First-principles data

compound & symmetry & system & method & remark & volume [Å³/atom] & experiment \\
\hline
Rh$_6$SbTa & P4/mmm & -2.4% uniaxial strain along [110] & DFT-PBEsol & - & 14 & - \\
titanium & Pm-3n & - & DFT-PBEsol & - & 17 & Ti (P63/mmc): volume 17.64 Å³/atom (diffraction) \\
Cu$_2$STeTl$_2$ & Amm2 & - & SCAN & - & 27 & - \\
Cu9InSn2 & P-6m2 & - & AM05 & - & 15 & - \\
magnesium manganite & R3m & - & DFT-PBEsol & not the ground state & 10 & MgMn2O4 (I41/amd): volume 10.88 Å³/atom (diffraction) \\
C2Cl4N3P & Cmcm & at 2 GPa & DFT (LDA) & - & 16 & - \\
GeI3 & R-3 & - & HSE06+D3 & - & 47 & - \\
AgAuLa$_4$Si$_4$ & Cm & - & PET-OMAD-S (machine-learned potential) & - & 23 & - \\